Calculations on NbPt2 in Immm (uniaxial [010] strain of +3%, laterally clamped) with HISS (remark: without LO-TO splitting) yield a top zone-centre optical mode of 188 cm^-1. With PBEsol, we obtain for Cu3BS4 in I-42m (remark: without LO-TO splitting) a top zone-centre optical mode of 631 cm^-1. Calculations on YZrF6 in Fm-3m (in the unit cell of ScZrF6) with r2SCAN (remark: without LO-TO splitting) yield a top zone-centre optical mode of 659 cm^-1. As measured, TaP (I41md) has a highest zone-centre phonon of 411 cm⁻¹ (single crystal, Raman at room temperature). With PBEsol, we obtain for tantalum phosphide (TaP) in Cmcm (remark: without LO-TO splitting) a top zone-centre optical mode of 430 cm^-1. With LDA, we obtain for Ga2AlBAs4 in P-42m (remark: without LO-TO splitting) a top zone-centre optical mode of 540 cm^-1. With PBEsol, we obtain for PtCu2 in Fm-3m (remark: without LO-TO splitting) a top zone-centre optical mode of 203 cm^-1. When TiO2 (P42/mnm) is measured, the highest zone-centre phonon is 826 cm⁻¹ (rutile, single crystal, B2g mode). Calculations on rutile TiO2 in P42/mnm with HSE06 (remark: without LO-TO splitting) yield a top zone-centre optical mode of 829 cm^-1. Calculations on Sc3Al2N5 in C2/m with PBEsol (remark: without LO-TO splitting) yield a top zone-centre optical mode of 678 cm^-1. With PET-MAD-S 1.6 (machine-learned potential), we obtain for ZrNbRuC in P-6m2 (remark: without LO-TO splitting) a top zone-centre optical mode of 557 cm^-1. With r2SCAN, we obtain for Ti2CuPdAl2 in C2/m (in the unit cell of Zr2CuPdAl2) (remark: without LO-TO splitting) a top zone-centre optical mode of 419 cm^-1. Calculations on Sc3RuCu2 in P4/mmm with PET-OMat-S (machine-learned potential) (remark: without LO-TO splitting) yield a top zone-centre optical mode of 288 cm^-1. Calculations on Li2Sn2BrCl5 in P1 with MACE-MPA-0 (machine-learned potential) (remark: without LO-TO splitting) yield a top zone-centre optical mode of 278 cm^-1. Calculations on Ag4CuSi in P4/mmm with PBEsol (remark: without LO-TO splitting) yield a top zone-centre optical mode of 268 cm^-1. With PBEsol, we obtain for ReO3-type tungstic oxide ([001], [110] shear strain component = +6.75%) (remark: without LO-TO splitting) a top zone-centre optical mode of 627 cm^-1. Calculations on Cu4As in I4/m (uniaxial strain ε = +2.4% along [110]) with PET-OMAD-S (machine-learned potential) (remark: without LO-TO splitting) yield a top zone-centre optical mode of 198 cm^-1. With r2SCAN, we obtain for HfZrGe2O8 in I-4 (remark: without LO-TO splitting) a top zone-centre optical mode of 797 cm^-1. Calculations on MgCeSn in I4/mmm (+2% biaxial strain in the (100) plane) with PBEsol (remark: without LO-TO splitting) yield a top zone-centre optical mode of 238 cm^-1. Calculations on SrGa2H6 in R3m with rVV10 (remark: without LO-TO splitting) yield a top zone-centre optical mode of 1795 cm^-1. Calculations on NbTi3 in I4/mmm with PET-OMAD-S (machine-learned potential) (remark: doubtful: it relaxed to a cell whose proportions differ from the given one's by over 8%; without LO-TO splitting) yield a top zone-centre optical mode of 267 cm^-1. With PBEsol, we obtain for Hf3TiSe8 in C2/m (remark: without LO-TO splitting) a top zone-centre optical mode of 254 cm^-1. Calculations on FePSe in Pmn21 with PBEsol (remark: without LO-TO splitting) yield a top zone-centre optical mode of 405 cm^-1. With r2SCAN, we obtain for ZrSi2CGe2 in Imm2 ((100) plane strained biaxially by +1.5%) (remark: without LO-TO splitting) a top zone-centre optical mode of 803 cm^-1. With PBEsol, we obtain for Ti2Cu3 in C2/m (on the lattice of Ti2Pd3) (remark: without LO-TO splitting) a top zone-centre optical mode of 239 cm^-1. Calculations on Y2Si2Se7 in C2/m with SevenNet-l3i5 (machine-learned potential) (remark: without LO-TO splitting) yield a top zone-centre optical mode of 449 cm^-1. Calculations on Au2TiF6 in P-31m (in the unit cell of Ag2TiF6) with PBEsol (remark: without LO-TO splitting) yield a top zone-centre optical mode of 590 cm^-1. With HISS, we obtain for BaAg2SnTe4 in I222 (remark: without LO-TO splitting) a top zone-centre optical mode of 198 cm^-1. When unstrained ZnTe (zinc blende, F-43m) is measured, the highest zone-centre phonon is 177 cm⁻¹ (single crystal, 300 K, off-resonance Raman). With r2SCAN, we obtain for zinc telluride (ZnTe) in P6422 (uniaxial [0001] strain of +2.25%, laterally clamped) (remark: without LO-TO splitting) a top zone-centre optical mode of 179 cm^-1. With r2SCAN, we obtain for ScLiS2 in R3m (remark: without LO-TO splitting) a top zone-centre optical mode of 459 cm^-1. With HSE06, we obtain for MoSi2C3 in Imm2 (remark: without LO-TO splitting) a top zone-centre optical mode of 816 cm^-1. Calculations on Hf3S5Se in R3 with HSE06+D3(BJ) (remark: without LO-TO splitting) yield a top zone-centre optical mode of 338 cm^-1. With HSE06, we obtain for MgCd2ZnSSe3 in Pm (remark: without LO-TO splitting) a top zone-centre optical mode of 303 cm^-1. With PET-OMAD-S (machine-learned potential), we obtain for Pd2AgSn2 in P-3m1 (remark: without LO-TO splitting) a top zone-centre optical mode of 191 cm^-1.